Simulation summary

Formula  Symmetry  Functional  Volume [Å³/atom]  lab value
Cs₃In₂Br₉  P6₃/mmc  r2SCAN+rVV10  34.8  -
RaSr₂  P6₃/mmc  r²SCAN  65.9  -
Nb₂CS  P6̄m2  r²SCAN  13.5  -
Hf₄Ti₂C  R3̄m  r²SCAN  18.4  -
LiMg₄AlP₄  C2/m  LAK  18.4  -
cubic BaCl2  Fm-3m  GGA-PBEsol  31.4  volume 32.95 Å³/atom (diffraction)
Sr₂Mg₂Rh  P4/nmm  r²SCAN  34.8  -
3R-zirconium dichloride  -  r2SCAN+D4  21.9  volume 21.33 Å³/atom (diffraction)
LaSnSbO₆  R3  HSE  13.6  -
half-Heusler hafnium nickel tin  -  r2SCAN+rVV10  18.5  volume 18.76 Å³/atom (diffraction)
K₂HgTe₂  I4/mmm  r2SCAN+rVV10  44.5  -
Al₂VO₄(PO₄)  P1  GGA-PBEsol  15.1  -
SiO2  I4/mcm  r2SCAN+D3  12.4  SiO2 (P3121): volume 12.62 Å³/atom (diffraction)
LaAu5In  I-4m2  r²SCAN  20.6  -
Tl2ZnTe2  Ibam  r2SCAN+rVV10  32.9  -
Sr₃AsN  Cmcm  r2SCAN+rVV10  26.1  -
ZnPO₃I  P2₁  r2SCAN+rVV10  19.4  -
NaOs₂O₅Cl₂  I4/mmm  r²SCAN  15.7  -
CaMg2Cd2  P4/mbm  r²SCAN  24.4  -
As₄Te₃S₃  P2₁/m  r2SCAN+rVV10  25.5  -
LuCuAl  P-62m  r²SCAN  17.9  -
LiSbSCl2  Cmcm  r2SCAN+rVV10  21.8  -
Ba₅Ga₅Pb  P6̄m2  r²SCAN  31.4  -
TlInTe2  R-3m  r²SCAN  32.8  TlInTe2 (I4/mcm): volume 32.28 Å³/atom (diffraction)